{"compound": "Ca6NAsBi2", "space_group": "Fm-3m", "method": "DFT (PBEsol)", "mean atomic volume [A^3/atom]": 27.1}
{"compound": "TiMo2Si2C5", "space_group": "P3m1", "method": "r2SCAN meta-GGA", "mean atomic volume [A^3/atom]": 11.9}
{"compound": "LuNb2ScSi2", "space_group": "P2_1/m, No. 11", "method": "DFT (PBEsol)", "mean atomic volume [A^3/atom]": 18.6}
{"compound": "CoPtTaZn", "space_group": "F-43m, No. 216", "method": "rMS-RPBEl", "remark": "not the ground state", "mean atomic volume [A^3/atom]": 14.4}
{"compound": "Au2LaMgZn2", "space_group": "C2/m, No. 12", "method": "HSE06 hybrid DFT", "mean atomic volume [A^3/atom]": 20.8}
{"compound": "Ag", "space_group": "Im-3m", "method": "EAM (force field)", "mean atomic volume [A^3/atom]": 17.7, "experiment": "Ag (Fm-3m): volume = 16.87 Å³/atom (diffraction)"}
{"compound": "Co10MoNb", "space_group": "P312, No. 149", "system": "at 1.5 GPa", "method": "r2SCAN meta-GGA", "mean atomic volume [A^3/atom]": 11.5}
{"compound": "NiS6Ti3", "space_group": "R-3, No. 148", "system": "+1.5% uniaxial strain along [1-100]", "method": "GFN1-xTB (tight binding)", "remark": "doubtful: it relaxed to a cell whose proportions differ from the given one's by over 8%", "mean atomic volume [A^3/atom]": 17.2, "experiment": "unstrained NiS6Ti3 (R-3): volume = 16.95 Å³/atom (diffraction)"}
{"compound": "Cd3HgS3Te", "space_group": "P3m1, No. 156", "system": "at 4 GPa", "method": "DFT (PBEsol)", "mean atomic volume [A^3/atom]": 25.3}
{"compound": "CaBiSe2Br", "space_group": "C2/m", "method": "DFT (PBEsol)", "mean atomic volume [A^3/atom]": 29.4}
{"compound": "S3Se5VW3", "space_group": "P3m1, No. 156", "method": "rev-vdW-DF2", "mean atomic volume [A^3/atom]": 19.4}
{"compound": "Fe2Pd3PtRe4", "space_group": "P4mm, No. 99", "method": "DFT (PBEsol)", "mean atomic volume [A^3/atom]": 13.9}
{"compound": "SSe3SnTi", "space_group": "Pm, No. 6", "method": "r2SCAN+rVV10", "mean atomic volume [A^3/atom]": 23.9}
{"compound": "Se8Sn2TaTi", "space_group": "C2/m, No. 12", "method": "PET-OMat-S (machine-learned potential)", "mean atomic volume [A^3/atom]": 26.5}
{"compound": "CGe4Si7", "space_group": "Pm, No. 6", "method": "r2SCAN meta-GGA", "mean atomic volume [A^3/atom]": 19.1}
{"compound": "Ga7Pt2Sc", "space_group": "I4/mmm, No. 139", "system": "+1.2% biaxial strain in the (110) plane", "method": "SevenNet-0 (machine-learned potential)", "mean atomic volume [A^3/atom]": 17.9}
{"compound": "MoSiZr", "space_group": "Pnma, No. 62", "system": "+1% biaxial strain in the (100) plane", "method": "GAM", "mean atomic volume [A^3/atom]": 16.5}
{"compound": "BCo", "space_group": "Pnma, No. 62", "system": "+1.5% biaxial strain in the (100) plane", "method": "PET-MAD-S 1.6 (machine-learned potential)", "mean atomic volume [A^3/atom]": 7.7, "experiment": "unstrained BCo (Pnma): volume = 7.86 Å³/atom (diffraction)"}
{"compound": "zircon-type O4ScV", "space_group": "I4_1/amd, No. 141", "method": "MS2", "mean atomic volume [A^3/atom]": 11.9, "experiment": "volume = 11.79 Å³/atom (296 K, diffraction)"}
{"compound": "Fe4TaZn", "space_group": "F-43m, No. 216", "method": "SOGGA11", "mean atomic volume [A^3/atom]": 13.1}
{"compound": "Hg3Zn3S4Se2", "space_group": "P3m1", "system": "+0.75% uniaxial strain along [11-20]", "method": "PET-OMat-S+D3(BJ) (machine-learned potential)", "mean atomic volume [A^3/atom]": 23.7}
{"compound": "Ac2H4Se", "space_group": "R-3m, No. 166", "method": "HSE06 hybrid DFT", "mean atomic volume [A^3/atom]": 17.2}
{"compound": "Mg2Cd5Te7", "space_group": "R3m", "method": "DFT (PBEsol)", "mean atomic volume [A^3/atom]": 34.0}
{"compound": "ClH", "space_group": "Pnma, No. 62", "system": "at 1.5 GPa", "method": "DFT-LDA", "mean atomic volume [A^3/atom]": 13.9, "experiment": "ClH (Cmc21) at ambient pressure: volume = 19.77 Å³/atom (diffraction)"}
{"compound": "Co6Ta7", "space_group": "R-3m, No. 166", "system": "-0.5% biaxial strain in the (0001) plane", "method": "r2SCAN meta-GGA", "mean atomic volume [A^3/atom]": 14.0}
{"compound": "Co2P", "space_group": "Fm-3m, No. 225", "method": "SevenNet-l3i5 (machine-learned potential)", "mean atomic volume [A^3/atom]": 11.6, "experiment": "Co2P (Pnma): volume = 10.92 Å³/atom (diffraction)"}
{"compound": "Mg3MnNi2", "space_group": "P4/mmm, No. 123", "method": "MACE-MPA-0 (machine-learned potential)", "remark": "not the ground state", "mean atomic volume [A^3/atom]": 15.3}
{"compound": "Cu9Pd2Pt", "space_group": "P4/mmm, No. 123", "system": "-1% uniaxial strain along [100]", "method": "DFT (PBEsol)", "mean atomic volume [A^3/atom]": 12.2}
{"compound": "Fe5Al3", "space_group": "Im-3m", "system": "-1% biaxial strain in the (001) plane", "method": "PET-OMat-S (machine-learned potential)", "mean atomic volume [A^3/atom]": 11.5}
{"compound": "Pb4STe3", "space_group": "P4/mmm", "system": "+1% uniaxial strain along [001]", "method": "PET-OMat-S (machine-learned potential)", "mean atomic volume [A^3/atom]": 33.7}
{"compound": "Ba2Bi2O5", "space_group": "Ima2", "system": "-1.5% biaxial strain in the (001) plane", "method": "PET-OMat-S (machine-learned potential)", "mean atomic volume [A^3/atom]": 19.9}
{"compound": "ordered Zr0.25Ti0.75O2", "space_group": "Pm, No. 6", "system": "+1.2% uniaxial strain along [010]", "method": "PET-MAD-S 1.6 (machine-learned potential)", "mean atomic volume [A^3/atom]": 12.2}